At the GGA-PBEsol level, tetragonal Ga$_{5}$In$_{2}$P$_{7}$ (space group #119) (remark: without LO-TO splitting) shows a highest zone-center phonon frequency of 371 cm-1.
According to HSE, monoclinic AuPd$_{4}$Sn (space group #12) (+0.75% uniaxial strain along [001]) (remark: without LO-TO splitting) has a highest zone-center phonon frequency of 198 cm-1.
According to PET-OMat-S (machine-learned potential), C15 Cr$_{2}$Nb (+1.6% uniaxial strain along [001], other dimensions held) (remark: without LO-TO splitting) has a highest zone-center phonon frequency of 376 cm-1.
According to HSE, Ba2IrZnN (space group P4/mmm) (remark: without LO-TO splitting) has a highest zone-center phonon frequency of 794 cm-1.
According to GGA-PBEsol, tetragonal O$_{2}$Zr (+1.5% shear strain between [100] and [001]) (remark: without LO-TO splitting) has a highest zone-center phonon frequency of 642 cm-1. In the lab, unstrained O2Zr (tetragonal, P42/nmc) shows a highest zone-centre phonon of 648 cm⁻¹ (powder, Raman spectroscopy).
According to r²SCAN, trigonal Ag$_{2}$P$_{2}$Zr (space group #164) (remark: without LO-TO splitting) has a highest zone-center phonon frequency of 292 cm-1.
According to GGA-PBEsol, Fe2Mn3Ni (space group C2/m) (on the lattice of Fe2Pd3Ni) (remark: without LO-TO splitting) has a highest zone-center phonon frequency of 228 cm-1.
According to r²SCAN, monoclinic AsPPdRb$_{2}$ (space group #11) (remark: without LO-TO splitting) has a highest zone-center phonon frequency of 406 cm-1.
According to r²SCAN, cubic CsRbSZn (space group #216) (remark: without LO-TO splitting) has a highest zone-center phonon frequency of 108 cm-1.
At the rVV10 level, orthorhombic CS$_{2}$ (space group #64) (at 3 GPa) (remark: without LO-TO splitting) shows a highest zone-center phonon frequency of 1509 cm-1. Experimentally, CS2 (Cmce) at ambient pressure has a highest zone-centre phonon of 1530 cm⁻¹ (ATR infrared).
At the GGA-PBEsol level, orthorhombic AsBiSb$_{2}$Y$_{4}$ (space group #65) (-2.4% biaxial strain in the (001) plane) (remark: without LO-TO splitting) shows a highest zone-center phonon frequency of 211 cm-1.
At the HSE level, NiAlGe (space group F-43m) (remark: without LO-TO splitting) shows a highest zone-center phonon frequency of 291 cm-1.
At the rVV10 level, monoclinic S$_{2}$Se$_{4}$TiZr$_{2}$ (space group #12) (remark: without LO-TO splitting) shows a highest zone-center phonon frequency of 297 cm-1.
At the r²SCAN level, TiV2Ga3 (space group Cmmm) (-1.2% uniaxial strain along [010]) (remark: without LO-TO splitting) shows a highest zone-center phonon frequency of 315 cm-1.
According to HSE, rhombohedral Cu$_{2}$In$_{4}$Ni (space group #166) (remark: without LO-TO splitting) has a highest zone-center phonon frequency of 226 cm-1.
According to rVV10, monoclinic N$_{2}$O$_{2}$S$_{3}$ (space group #15) (remark: without LO-TO splitting) has a highest zone-center phonon frequency of 1125 cm-1.